NbSiAs [No. 129] | r2SCAN meta-GGA | volume per atom 16.2 Å³ per atom [measured: volume 16.04 Å³/atom (diffraction)]
Zn$_{4}$Ga$_{5}$Al$_{3}$O$_{16}$(10$\bar{1}$4) [No. 166] | r2SCAN meta-GGA | valence band maximum below the vacuum level 6.51 eV
SiS$_{2}$F$_{12}$ [No. 148] | r2SCAN+rVV10 | heat of formation -2.34 eV atom⁻¹
TiNb3 [R-3m] | r2SCAN meta-GGA (remark: the magnetic order is undecided) | largest site-resolved magnetic moment 0.52 Bohr magnetons | saturation magnetic polarisation J$_{s}$ 0.00 T | absolute spin polarisation at the Fermi level 0.00 % | energy gain of the FM state over the most stable alternative spin configuration -2.6 meV per magnetic atom
Cs$_{2}$I$_{4}$O$_{11}$ [No. 4] | HSE06 hybrid DFT | net magnetization 0.00 μ_B/atom
Sr2C12HF [P3m1] | r2SCAN meta-GGA | modulus of rigidity (G) 79 GPa | Young's modulus (Y) 194 GPa
V$_{3}$Fe$_{2}$SiN [No. 227] | r2SCAN meta-GGA | largest site-resolved magnetic moment 2.08 Bohr magnetons | saturation magnetic polarisation J$_{s}$ 0.00 T | absolute spin polarisation at the Fermi level 0.00 % | energy gain of the FM state over the most stable alternative spin configuration -72 meV per magnetic atom
Hf2BAs [P63/mmc] | r2SCAN meta-GGA | net magnetization 0.00 μ_B/atom
Ni4ScIn6SnO16 [P2/m] | r2SCANh | computed bandgap energy 0.00 eV
ordered W$_{0.125}$Mo$_{0.875}$O$_{3}$ [No. 1] | r2SCAN+U | incompressibility 35 GPa
HfIr [No. 63] | r2SCAN meta-GGA | density 17.33 g/cm³ | atomization energy per atom 7.74 eV atom⁻¹ | electronic DOS g(E$_{F}$) 0.507 per eV per atom
SnB$_{12}$Cl$_{12}$ [No. 8] | r2SCAN meta-GGA | heat of formation -0.84 eV atom⁻¹